Calculated properties

(0001) ZrHf3CsN5 surface [P6_3mc, hexagonal] by r²SCAN+rVV10 -> surface energy 1.4 J/m²
Ir3V [P6_3/mmc, hexagonal] by DFT-r2SCAN -> formation energy -0.6 eV per atom
GeAs2O5 [Pbcn, orthorhombic] by DFT-r2SCAN -> volume 12 Å³ per atom
Ga5As3S3 [Pmm2, orthorhombic], H_i center by the study of a defect (r²SCAN+rVV10, against HSE06's band edges) -> defect's formation energy in mid-gap, under the growth that favours it 0.89 eV
BeHg23Mg8S32 [P-42m, tetragonal] by HSEsol -> formation energy -0.6 eV per atom
Ta2Ti24O53 [C2, monoclinic] by r²SCAN+U -> bulk modulus 191 GPa
InAl4N5 [Pna21] by DFT-HSE06 -> calculated least direct gap 4.22 eV, calculated band gap with spin-orbit coupling 4.22 eV, density 4.33 g/cm³, energy above competing phases 33 meV/atom [expt.: Al0.8In0.2N (alloy, P63mc): band gap = 4.24 eV (film, along c, 300 K, spectroscopic ellipsometry)]
(011) AlCuSeS surface [I2_12_12_1, orthorhombic], against: water by band alignment (HSE06, as a correction to r²SCAN+rVV10) (remark: from the mean of two faces 0.5 eV apart) -> margin for making hydrogen at pH 7 by HSE06 0.52 eV, margin for making oxygen at pH 7 by HSE06 0.91 eV, limiting margin for splitting neutral water by HSE06 at the most stable face 0.52 eV
Cr3Al2N6 [P6_322, hexagonal] by DFT-r2SCAN -> shear modulus 212 GPa, Young's modulus 499 GPa
beta-B2O3 [Cmc2_1, orthorhombic] by G0W0@r²SCAN -> calculated least direct gap by G0W0 with spin-orbit coupling 12.36 eV, calculated excess of the least direct gap over the band gap by G0W0 with spin-orbit coupling 0.27 eV
ZnWTi2 [Fm-3m, cubic] by DFT-r2SCAN -> bulk modulus 163 GPa
Th2CsAs3 [P-6m2, hexagonal] by r²SCAN+rVV10 -> volume 33 Å³ per atom
Ba12V4O19 [C2/m] by DFT-r2SCAN -> shear modulus 36 GPa, Young's modulus 92 GPa
(001) Ti2MgN2 surface [P4/nmm, tetragonal] by DFT-r2SCAN (remark: on (001), nearest to Mg) -> barrier to splitting gaseous H2O in r2SCAN 0.01 eV, barrier to splitting adsorbed H2O in r2SCAN 0.48 eV, transition-state energy for splitting H2O in r2SCAN 0.01 eV
(001) AlPd5Ni4Ti2 surface [P4/mmm, tetragonal], ISPIN = 1 by DFT (LDA) -> surface energy 2.4 J/m²
(210) PdSe surface [P4_2/m, tetragonal] by RPBE -> adsorption energy of C by RPBE 3.46 eV